* tetragonal MgZnO2 (space group P4/mmm, tetragonal), ε_biax = +0.8% in the (110) plane: DFT-PBEsol unit-cell parameter a 3.005 Å, c-axis lattice parameter 4.272 Å, crystallographic density Dx 5.240 g/cm^3, ⟨dNN⟩ 2.109 Å, shortest Mg nearest-neighbour distance 2.109 Å, longest Mg–X distance (X = first-shell neighbor) 2.140 Å
* rock-salt TiN (space group Fm-3m), at 2.5 GPa: DFT-PBEsol unit-cell parameter a 4.193 Å, crystallographic density Dx 5.574 g/cm^3, ⟨dNN⟩ 2.097 Å, shortest N nearest-neighbour distance 2.097 Å, longest N–X distance (X = first-shell neighbor) 2.097 Å, volume change -0.808 % [experiment: TiN (face-centred cubic, Fm-3m) at ambient pressure: density 5.4 g/cm³ (298 K); TiN (rock salt, Fm-3m) at ambient pressure: a = 4.24 Å (300 K)]
* alpha-Zr (space group P63/mmc): DFT-PBEsol unit-cell parameter a 3.182 Å, c-axis lattice parameter 5.125 Å, crystallographic density Dx 6.744 g/cm^3, ⟨dNN⟩ 3.153 Å, shortest Zr–X distance (X any atom) 3.153 Å [experiment: a = 3.23, c = 5.14 Å (α), density 6.53 g/cm³ (hcp, 298 K, uncertain)]
* rutile zinc fluoride (space group P42/mnm, tetragonal): DFT-PBEsol unit-cell parameter a 4.711 Å, c-axis lattice parameter 3.133 Å, crystallographic density Dx 4.938 g/cm^3, ⟨dNN⟩ 2.023 Å [experiment: a = 4.703, c = 3.133 Å (tetragonal), density 4.95 g/cm³ (rutile, 296 K, X-ray density)]
* BN (space group F-43m), at 4 GPa: DFT-PBEsol unit-cell parameter a 3.595 Å, crystallographic density Dx 3.548 g/cm^3, ⟨dNN⟩ 1.557 Å, shortest N nearest-neighbour distance 1.557 Å, longest N–X distance (X = first-shell neighbor) 1.557 Å, volume change -1.012 % [experiment: BN (zincblende, F-43m) at ambient pressure: a = 3.615 Å (298 K), density 3.45 g/cm³ (experimental, not X-ray)]
* otavite (cadmium carbonate) (space group R-3c, rhombohedral), +0.75% [0001] uniaxial strain: DFT-PBEsol unit-cell parameter a 4.941 Å, c-axis lattice parameter 16.34 Å, crystallographic density Dx 4.972 g/cm^3, ⟨dNN⟩ 1.493 Å, shortest Cd nearest-neighbour distance 2.298 Å, longest Cd–X distance (X = first-shell neighbor) 2.298 Å [experiment: unstrained CdCO3 (R-3c): a = 4.92, c = 16.296 Å (X-ray powder diffraction); unstrained CdCO3 (otavite, R-3c): density 5.024 g/cm³ (from X-ray cell)]
* tetragonal platinum(II) sulfide (space group P42/mmc, tetragonal), ε_biax = -1.5% in the (001) plane: DFT (r2SCAN) unit-cell parameter a 3.444 Å, c-axis lattice parameter 6.186 Å, crystallographic density Dx 10.28 g/cm^3, ⟨dNN⟩ 2.314 Å, shortest S nearest-neighbour distance 2.314 Å, longest S–X distance (X = first-shell neighbor) 2.314 Å [experiment: unstrained PtS (P42/mmc): density 10.04 g/cm³ (300 K); unstrained PtS (cooperite, P42/mmc): a = 3.47, c = 6.11 Å (298 K, X-ray diffraction)]
* rock-salt CaSe (space group Fm-3m): DFT-PBEsol unit-cell parameter a 5.862 Å, crystallographic density Dx 3.925 g/cm^3, ⟨dNN⟩ 2.931 Å, shortest Ca nearest-neighbour distance 2.931 Å, longest Ca–X distance (X = first-shell neighbor) 2.931 Å [experiment: a = 5.91 Å (rocksalt), density 3.82 g/cm³]